Calculated properties

the RPA on the volume (on r2SCAN's orbitals) run on ThNi2 (Cmmm) finished: volume by the RPA = 18.60 Å³ per atom; vs measured: ThNi2 (P6/mmm): volume 17.50 Å³/atom (diffraction)
the RPA on the volume (on r2SCAN's orbitals) run on BaMn2O3 (Immm, no. 71) finished: volume by the RPA = 14.21 Å³ per atom; vs measured: volume 14.23 Å³/atom (diffraction)
the RPA on the volume (on r2SCAN's orbitals) run on half-Heusler MgPdSb (F-43m, no. 216) finished: volume by the RPA = 20.45 Å³ per atom
the RPA on the volume (on r2SCAN's orbitals) run on Th3PS2 (Immm, no. 71) finished: volume by the RPA = 23.52 Å³ per atom